tetragonal BiIn (P4/mmm)
functional: GGA-PBEsol
theoretical density: 9.358 g cm⁻³
avg. NN distance r_NN: 3.331 Å
cell parameter a: 3.331 Å
cell length c: 5.178 Å
average distance from the Bi site to its 10 nearest neighbors: 3.433 Å

L10 MnPd (P4/mmm)
functional: r2SCAN meta-GGA
remark: not the ground state
theoretical density: 8.914 g cm⁻³
avg. NN distance r_NN: 2.698 Å
cell parameter a: 3.015 Å
cell length c: 3.306 Å
average distance from the Mn site to its 12 nearest neighbors: 2.804 Å
experimental value: a = 2.877, c = 3.585 Å (diffraction)

Ti2NiSi (P4/mmm)
functional: r2SCAN meta-GGA
theoretical density: 5.562 g cm⁻³
avg. NN distance r_NN: 2.656 Å
cell parameter a: 3.756 Å
cell length c: 3.862 Å
average distance from the Ti site to its 12 nearest neighbors: 2.681 Å

OsRuSe4 (P21/c)
functional: r2SCAN meta-GGA
theoretical density: 9.447 g cm⁻³
avg. NN distance r_NN: 2.483 Å
cell parameter a: 5.976 Å
b-axis length: 5.976 Å
cell length c: 5.976 Å
lattice parameter β (conventional cell): 90.11 °

hexagonal KAcTe2 (P6_3/mmc)
functional: r2SCAN meta-GGA
theoretical density: 5.141 g cm⁻³
avg. NN distance r_NN: 3.418 Å
cell parameter a: 4.830 Å
cell length c: 16.67 Å
average distance from the K site to its 6 nearest neighbors: 3.622 Å

cubic Ti4NiPt3Ge4 (P-43m)
functional: GGA-PBEsol
theoretical density: 9.372 g cm⁻³
avg. NN distance r_NN: 2.481 Å
cell parameter a: 5.843 Å
Pt–neighbour distance averaged over the 8 closest atoms: 2.556 Å
Ni–neighbour distance averaged over the 8 closest atoms: 2.456 Å

monoclinic Hf2TeSe4S2 (C2)
functional: r2SCAN+rVV10
theoretical density: 6.274 g cm⁻³
avg. NN distance r_NN: 2.618 Å
cell parameter a: 6.567 Å
b-axis length: 11.40 Å
cell length c: 6.115 Å
lattice parameter β (conventional cell): 90.30 °

SnSi3 (Pmn21)
functional: r2SCAN meta-GGA
theoretical density: 3.602 g cm⁻³
avg. NN distance r_NN: 2.405 Å
cell parameter a: 4.015 Å
b-axis length: 6.675 Å
cell length c: 6.984 Å
Si–neighbour distance averaged over the 4 closest atoms: 2.445 Å

Ca2LiO2Br (R-3m)
functional: r2SCAN meta-GGA
theoretical density: 2.934 g cm⁻³
avg. NN distance r_NN: 2.159 Å
cell parameter a: 3.693 Å
cell length c: 28.60 Å
average distance from the Ca site to its 3 nearest neighbors: 2.266 Å

hexagonal HfZr2O3 (P-62c)
functional: r2SCAN meta-GGA
theoretical density: 8.911 g cm⁻³
avg. NN distance r_NN: 2.185 Å
cell parameter a: 5.255 Å
cell length c: 6.373 Å
Zr–neighbour distance averaged over the 3 closest atoms: 2.201 Å
Hf–neighbour distance averaged over the 3 closest atoms: 2.251 Å

LaHfPd2Ga2 (P-3m1)
functional: r2SCAN meta-GGA
theoretical density: 9.176 g cm⁻³
avg. NN distance r_NN: 2.738 Å
cell parameter a: 4.416 Å
cell length c: 7.177 Å
average distance from the Hf site to its 12 nearest neighbors: 2.910 Å

orthorhombic ordered Hg0.25Cd0.75S0.25Te0.75 (Amm2)
functional: GGA-PBEsol
theoretical density: 6.224 g cm⁻³
avg. NN distance r_NN: 2.670 Å
cell parameter a: 4.483 Å
b-axis length: 8.983 Å
cell length c: 12.62 Å
d_avg (Cd site to first-shell neighbours): 2.692 Å

IrCu2 (P-3m1)
functional: r2SCAN meta-GGA
theoretical density: 13.96 g cm⁻³
avg. NN distance r_NN: 2.549 Å
cell parameter a: 2.639 Å
cell length c: 6.294 Å
average distance from the Ir site to its 12 nearest neighbors: 2.638 Å

cubic VRuP (F-43m)
functional: r2SCAN meta-GGA
theoretical density: 6.877 g cm⁻³
avg. NN distance r_NN: 2.430 Å
cell parameter a: 5.612 Å
average distance from the P site to its 4 nearest neighbors: 2.430 Å

Y3Fe2Cd (P4/mmm)
functional: GGA-PBEsol
theoretical density: 6.552 g cm⁻³
avg. NN distance r_NN: 2.949 Å
cell parameter a: 3.394 Å
cell length c: 10.80 Å
average distance from the Cd site to its 14 nearest neighbors: 3.350 Å

rhombohedral CaSb2TiO6 (R3)
functional: r2SCAN meta-GGA
theoretical density: 4.657 g cm⁻³
avg. NN distance r_NN: 1.980 Å
cell parameter a: 5.840 Å
Sb–neighbour distance averaged over the 3 closest atoms: 2.014 Å